GGA-PBEsol gives Ga12S2Sb6Sn3Te in Fmm2 a mean atomic volume of 27 Å³ per atom. v2-sregTM predicts that an ultrathin sheet of BSe (boron monoselenide) in Fmm2 (3 layers thick) has a theoretical smallest direct gap of 3.041 eV. r2SCAN+D3(BJ) gives Br3Pd in C2/m a mean atomic volume of 26 Å³ per atom. SevenNet-l3i5 (machine-learned potential) gives Bi2CoLa4(100) in I4/mmm (12.4 Å thick film) a surface energy γ of 0.3 J m⁻². HSE predicts that CsTe2Ti(001) in C2/c (5.9 Å thick film) has an average nearest-neighbor distance of 2.924 angstrom, a distance between the top and bottom atomic planes of the slab of 4.639 angstrom and a shortest interatomic distance of 2.513 angstrom. PET-OMat-S+D3(BJ) (machine-learned potential) predicts that Hg4Mg2S2SeTe3 in P1 has a compression modulus of 44 GPa. GGA-PBEsol gives CaYAuGe in F-43m a compression modulus of 72 GPa. HISS gives S substituting for N (5-fold site) in Ca7Mg2N6 in C2/m (1 in 12) a theoretical largest Eg near the Fermi energy of 1.459 eV, a theoretical E_gap (HOMO-LUMO) of 0.940 eV, a cell spin magnetic moment of 1 Bohr magnetons and a max. atomic spin moment ms of 0.045 Bohr magnetons. HSE predicts that AgLi2NaRb4Te4 in I-42m has a Rb2NaLiTe2–Rb2AgLiTe2 mixing energy (P-4m2 endmembers as reference) of 2.178 meV per atom. HSE predicts that a neutral magnesium-site vacancy (V_{Mg}) (site 1 of 2) in HfMg2Rh4Zr in P4/mmm (32-atom supercell, elemental reference states) (remark: doubtful: it includes the strain energy of another functional's geometry) has a formation energy E_f of 2.8 eV. HSE gives Ga substituting for Mo in A15 Mo3Si in Pm-3n (1 in 24) an energy of substitution of 1.7 eV. Experimentally, BaZrO3 (Pm-3m) has a volume of 14.73 Å³/atom (diffraction). r²SCAN predicts that cubic perovskite barium zirconate has a mean atomic volume of 15 Å³ per atom. PET-OMAD-S+D3(BJ) (machine-learned potential) predicts that BeTe2Zn in I-42d has an elastic stiffness constant C44 of 42.77 GPa, a νH of 0.268, a polycrystalline longitudinal elastic wave velocity vl of 4.235 km s⁻¹, a transverse elastic wave velocity in the polycrystal of 2.385 km s⁻¹ and a θD from the mean sound velocity of 274.1 K. r²SCAN gives neutral zinc on the ruthenium site (Zn_{Ru}) in AlPtRuZn in F-43m (32-atom supercell, elemental reference states) (remark: doubtful) a formation energy E_f of 0.4 eV. HISS gives a neutral barium-site vacancy (V_{Ba}) (14-fold site) in Ag2Ba4O in P2_1/m (28-site supercell) a density of electronic states g(E) within roughly 0.4 eV on either side of the Fermi level of 0.574 states/eV per atom. r²SCAN predicts that titanium substituting for aluminum (Ti_{Al}) (next to 1 N) in Al6C3N2 in R-3m (1 out of 24) has a lattice constant a of 3.265 angstrom, a unit cell dimension c of 40.26 angstrom, a ⟨dNN⟩ at the dopant site of 1.882 angstrom and a ΔV/V (per-atom volumes) of 0.528 %.